Calculated properties

r²SCAN gives SnSbAs2 (space group R-3m) a cell volume per atom of 24.2 Å3/atom.
r2SCAN+rVV10 predicts that KGdGeTe4 (space group P21) has a cell volume per atom of 34.9 Å3/atom.
r2SCAN+rVV10 gives Rb2Mg2AsP (space group Amm2) a cell volume per atom of 28.5 Å3/atom.
GGA-PBE gives elpasolite K₂NaRhF₆ a cell volume per atom of 15.4 Å3/atom. Experimentally, it has a volume of 14.62 Å³/atom (diffraction).
r²SCAN predicts that orthorhombic TaCo₂B₄ (space group No. 71) has a cell volume per atom of 8.3 Å3/atom.
r²SCAN predicts that trigonal SrRh₃O₆ (space group No. 162) has a cell volume per atom of 14.1 Å3/atom.
r²SCAN gives tetragonal LiZn₂InSe₄ (space group No. 82) a cell volume per atom of 24.3 Å3/atom.
r²SCAN predicts that Sr2CaAs2 (space group P21/m) has a cell volume per atom of 32.3 Å3/atom.
GGA-PBE predicts that cubic BaPt (space group No. 221) has a cell volume per atom of 28.5 Å3/atom. Experimentally, BaPt (P63/mmc) has a volume of 30.01 Å³/atom (293 K, diffraction).
r2SCAN+U gives monoclinic Na₂FeTeO₆ (space group No. 5) a cell volume per atom of 12.1 Å3/atom.
GGA-PBEsol predicts that trigonal RbAu₃Se₂ (space group No. 164) has a cell volume per atom of 28.0 Å3/atom. As measured, RbAu3Se2 (P-3m1) has a volume of 28.17 Å³/atom (diffraction).
r2SCAN+D3 predicts that rhombohedral MgTeO₃·6H₂O (space group No. 146) has a cell volume per atom of 8.8 Å3/atom.
r²SCAN predicts that orthorhombic perovskite SrNbO₃ has a cell volume per atom of 13.1 Å3/atom. Experimentally, it has a volume of 13.07 Å³/atom (diffraction).
r²SCAN predicts that cubic LiCo₂Sn (space group No. 225) has a cell volume per atom of 13.7 Å3/atom.
r2SCAN+U predicts that rhombohedral FeScF₆ (space group No. 148) has a cell volume per atom of 14.0 Å3/atom.
HSEsol predicts that Y2GeCl2 (space group P-3m1) has a cell volume per atom of 26.8 Å3/atom.